Simulation summary

| compound | space group | system | theory | result | observed |
|---|---|---|---|---|---|
| ZrSn(BO3)2 | R-3, no. 148 | - | DD-r²SCANH with spin-orbit coupling | computed energy band gap 5.42 eV | - |
| hexagonal InGaO3 | P63/mmc, no. 194 | NM calculation | r2SCAN | theoretical density 6.71 g/cm³; E_coh 4.72 eV/atom | - |
| CeSnPN | R-3m, no. 166 | - | r²SCAN+rVV10 | heat of formation -1.06 eV/atom | - |
| strontium oxyorthosilicate | P4/ncc, no. 130 | - | HSE06 | computed Eg (direct) 5.59 eV | - |
| Ca9Sn3O2 | P-3m1, no. 164 | - | r2SCAN | K0 49 GPa | - |
| Pt2Sn | I4/mmm | (103) surface | r2SCAN | surface energy 1.25 J m⁻² | - |
| CsFeF3 | C2/c, no. 15 | - | r²SCAN+U | atomic volume 16.3 A^3/atom | CsFeF3 (P63/mmc): volume = 16.31 Å³/atom (diffraction) |
| La3SnO | Pm-3m | (111) surface | r²SCAN+rVV10 | work function 3.26 eV | - |
| CdAsP | Pna21, no. 33 | - | r2SCAN | theoretical density 4.78 g/cm³; E_compound − E_competing phases 26 meV/atom; E_coh 2.59 eV/atom | - |
| AgBiW2O8 | C2/m | (110) surface | r2SCAN | ionization potential (IP) 6.62 eV | - |
| WAs14O24 | P1, no. 1 | - | r²SCANh | static dielectric constant κ 5.7 | - |
| CdZnGe2P4 | I-4, no. 82 | - | r²SCAN+rVV10 | maximum directional lattice thermal conductivity at 300 K from the Boltzmann transport equation with r2SCAN 20.34 W/(m·K); fraction of lattice thermal conductivity κL retained in 50 nm grains at 300 K in r2SCAN with van der Waals interactions 23.6 % | - |